Computed values

At the DFT-PBEsol level, Sn₄Ir₃Pt [R3] shows a density of 14.50 g/cm³, a mean distance to the nearest neighbour of 2.707 Å, a lattice constant a of 7.026 Å, a lattice constant c of 10.02 Å and a mean distance from the Pt site to its 7 nearest neighbours of 2.738 Å.
At the DFT-PBEsol level, TiHfSr₂O₆ [Fm-3m] (remark: doubtful: the cells may differ in a second way, such as a distortion that only some of them made, so their differences needn't come from the stated change) shows a density of 6.471 g/cm³ and a mean distance to the nearest neighbour of 2.133 Å.
At the DFT-PBEsol level, PbLi₈O₆ [R-3] shows a density of 4.305 g/cm³, a mean distance to the nearest neighbour of 1.930 Å, a lattice constant a of 5.535 Å, a lattice constant c of 15.64 Å and a mean distance from the Pb site to its 6 nearest neighbours of 2.199 Å. In the lab, it shows a = 5.543, c = 15.63 Å (diffraction).
At the DFT-PBEsol level, ordered AlSe₀.₅S₀.₅ [Pmn2₁] shows a density of 2.826 g/cm³, a mean distance to the nearest neighbour of 2.368 Å, a lattice constant a of 3.697 Å, a lattice constant b of 9.403 Å, a lattice constant c of 5.579 Å and a mean distance from the Al site to its 4 nearest neighbours of 2.426 Å.
At the DFT-PBEsol level, Sc₄NiMgO₈ [F-43m] shows a density of 3.942 g/cm³, a mean distance to the nearest neighbour of 2.033 Å, a lattice constant a of 8.700 Å and a mean distance from the Sc site to its 6 nearest neighbours of 2.105 Å.
At the DFT-PBE level, ZrBaSi₃O₉ [P-6c2] shows a density of 3.676 g/cm³, a mean distance to the nearest neighbour of 1.752 Å, a lattice constant a of 6.852 Å, a lattice constant c of 10.15 Å and a mean distance from the Zr site to its 6 nearest neighbours of 2.102 Å. As measured, ZrBaSi3O9 (P-6c2) has a density of 3.82 g/cm³ (bazirite, given as specific gravity) and a = 6.755, c = 9.98 Å (bazirite, synthetic).
At the DFT-PBE level, GaInO₃ [R32] (R3 configuration, 75% heteroatomic pairs) shows a density of 6.630 g/cm³ and a mean distance to the nearest neighbour of 2.057 Å.
At the DFT-PBEsol level, 3C-SiC shows a density of 3.221 g/cm³, a mean distance to the nearest neighbour of 1.887 Å, a lattice constant a of 4.357 Å and a shortest distance from Si to another atom of 1.887 Å. Experiment gives it a density of 3.2 g/cm³ (3C, 300 K) and a = 4.359 Å (3C, 300 K).
At the DFT-PBEsol level, Li4Cu4PAs3 [Amm2] shows a density of 5.112 g/cm³, a mean distance to the nearest neighbour of 2.462 Å, a lattice constant a of 3.738 Å, a lattice constant b of 7.512 Å, a lattice constant c of 12.44 Å and a mean distance from the Cu site to its 4 nearest neighbours of 2.423 Å.
According to DFT-PBEsol, SnGe₃Si₂Sb₈ [Pm] has a density of 5.545 g/cm³, a mean distance to the nearest neighbour of 2.648 Å, a lattice constant a of 10.67 Å, a lattice constant b of 3.977 Å, a lattice constant c of 10.90 Å and a β of the conventional cell of 117.7 °.
According to DFT-PBEsol, rhombohedral LaOF has a density of 6.203 g/cm³, a mean distance to the nearest neighbour of 2.439 Å, a lattice constant a of 4.011 Å, a lattice constant c of 20.05 Å and a mean distance from the La site to its 8 nearest neighbours of 2.480 Å. Experimentally, LaOF (R-3m) has a = 4.051, c = 20.038 Å (γ). Experimentally, LaOF (CaF2 type, Fm-3m) has a density of 6 g/cm³ (X-ray density from lattice constants, X-ray diffraction).
At the DFT-PBE level, GeBi₂Se₂Te₂ [Imm2] shows a density of 6.657 g/cm³, a mean distance to the nearest neighbour of 2.787 Å, a lattice constant a of 6.031 Å, a lattice constant b of 6.081 Å, a lattice constant c of 12.29 Å and a mean distance from the Bi site to its first shell of neighbours of 3.004 Å.
At the DFT-PBE level, HfWNb2Si4 [Pm] shows a density of 8.755 g/cm³, a mean distance to the nearest neighbour of 2.548 Å, a lattice constant a of 4.983 Å, a lattice constant b of 3.969 Å, a lattice constant c of 6.334 Å and a β of the conventional cell of 90.22 °.
According to DFT-PBEsol, CSi2O6 [C2] has a density of 2.922 g/cm³, a mean distance to the nearest neighbour of 1.488 Å, a lattice constant a of 7.569 Å, a lattice constant b of 4.843 Å, a lattice constant c of 5.092 Å and a β of the conventional cell of 91.18 °.
According to DFT-PBE, NbVLi₂O₆ [R-3] has a density of 4.180 g/cm³, a mean distance to the nearest neighbour of 1.922 Å, a lattice constant a of 5.135 Å, a lattice constant c of 13.24 Å and a mean distance from the V site to its 6 nearest neighbours of 1.885 Å.
According to DFT-PBEsol, PbRuSr₂O₆ [P4/mmm] has a density of 6.975 g/cm³, a mean distance to the nearest neighbour of 2.159 Å, a lattice constant a of 4.084 Å, a lattice constant c of 8.271 Å and a mean distance from the Ru site to its 6 nearest neighbours of 2.004 Å.
At the DFT-PBE level, Y3AlO6 [Cm] shows a density of 4.357 g/cm³, a mean distance to the nearest neighbour of 2.028 Å, a lattice constant a of 12.12 Å, a lattice constant b of 3.402 Å, a lattice constant c of 7.547 Å and a β of the conventional cell of 107.3 °.
According to PBE+D3(BJ), ReMoSe₄ [P-6m2] has a density of 8.521 g/cm³, a mean distance to the nearest neighbour of 2.527 Å, a lattice constant a of 3.264 Å, a lattice constant c of 12.63 Å and a mean distance from the Se site to its 3 nearest neighbours of 2.527 Å.
According to r²SCAN+rVV10, InBNP [Pmm2] has a density of 3.998 g/cm³, a mean distance to the nearest neighbour of 1.876 Å, a lattice constant a of 3.004 Å, a lattice constant b of 5.802 Å, a lattice constant c of 8.131 Å and a mean distance from the In site to its first shell of neighbours of 2.059 Å.
According to DFT-PBEsol, Al₂GaIn₂N₅ [R3m] has a density of 5.582 g/cm³, a mean distance to the nearest neighbour of 1.948 Å, a lattice constant a of 3.276 Å, a lattice constant c of 40.64 Å and a mean distance from the N site to its 4 nearest neighbours of 2.019 Å.
According to DFT (LDA), MoTiCN [P3m1] has a density of 7.368 g/cm³, a mean distance to the nearest neighbour of 2.119 Å, a lattice constant a of 2.891 Å, a lattice constant c of 5.287 Å and a mean distance from the Ti site to its 6 nearest neighbours of 2.139 Å.
According to DFT-PBE, AlF3 [Pm-3m] has a density of 2.853 g/cm³, a mean distance to the nearest neighbour of 1.828 Å, a lattice constant a of 3.656 Å and a mean distance from the Al site to its 6 nearest neighbours of 1.828 Å. When AlF3 (R-3c) is measured, the density is 3.07 g/cm³ (288 to 298 K).
At the DFT-PBEsol level, Mo3Cr3Sn2 [R32] shows a density of 9.554 g/cm³, a mean distance to the nearest neighbour of 2.514 Å, a lattice constant a of 6.971 Å, a lattice constant c of 8.442 Å and a mean distance from the Sn site to its 12 nearest neighbours of 2.749 Å.
According to DFT-PBEsol, FeKO₂ [Fd-3m] (remark: not the ground state) has a density of 2.957 g/cm³, a mean distance to the nearest neighbour of 2.206 Å, a lattice constant a of 8.293 Å and a mean distance from the Fe site to its 4 nearest neighbours of 1.795 Å. In experiments on it, a = 7.958 Å (cubic, high-cristobalite related).
At the DFT-PBEsol level, InF₃ [P321] shows a density of 4.036 g/cm³, a mean distance to the nearest neighbour of 2.068 Å, a lattice constant a of 5.845 Å, a lattice constant c of 7.168 Å and a shortest distance from In to another atom of 2.068 Å. When InF3 (hexagonal, R-3c) is measured, the density is 4.39 g/cm³ (298 K).
At the DFT (r2SCAN) level, HfSi₂ [Fm-3m] shows a density of 6.434 g/cm³, a mean distance to the nearest neighbour of 2.699 Å, a lattice constant a of 6.234 Å and a shortest distance from Hf to another atom of 2.699 Å. Measurements on HfSi2 (Cmcm) find a density of 8.03 g/cm³ (theoretical density).
At the rev-vdW-DF2 level, MnCl₂ [Fm-3m] (remark: not the ground state) shows a density of 3.347 g/cm³, a mean distance to the nearest neighbour of 2.727 Å, a lattice constant a of 6.297 Å and a shortest distance from Mn to another atom of 2.727 Å. Experimentally, MnCl2 (scacchite, R-3m) has a density of 2.977 g/cm³ (298 K, specific gravity).
According to DFT-PBE, Sr2NiReO6 [Fm-3m] has a density of 6.825 g/cm³, a mean distance to the nearest neighbour of 2.119 Å, a lattice constant a of 7.949 Å and a mean distance from the Ni site to its 6 nearest neighbours of 2.042 Å.
According to DFT-PBEsol, Sc₄ZnMgO₈ [F-43m] has a density of 4.001 g/cm³, a mean distance to the nearest neighbour of 2.042 Å, a lattice constant a of 8.706 Å and a mean distance from the Sc site to its 6 nearest neighbours of 2.101 Å.
At the DFT (LDA) level, Fe [Im-3m] ((001) biaxial strain, ε = +1.6%) shows a density of 8.771 g/cm³, a mean distance to the nearest neighbour of 2.395 Å, a shortest distance from Fe to its first shell of neighbours of 2.395 Å, a longest distance from Fe to its first shell of neighbours of 2.395 Å and a strain normal to the (001) plane of -1.645 %. Measurements on unstrained Fe (Im-3m) find a density of 7870 kg/m³ (at STP).
According to DFT-PBEsol, Ag₂AuIrLu₄ [R-3m] has a density of 13.38 g/cm³, a mean distance to the nearest neighbour of 2.915 Å, a lattice constant a of 4.859 Å, a lattice constant c of 23.76 Å and a mean distance from the Ir site to its 8 nearest neighbours of 2.927 Å.
At the DFT-PBE level, Al₂GaBP₄ [P3m1] shows a density of 2.890 g/cm³, a mean distance to the nearest neighbour of 2.230 Å, a lattice constant a of 3.713 Å, a lattice constant c of 12.43 Å and a mean distance from the P site to its first shell of neighbours of 2.288 Å.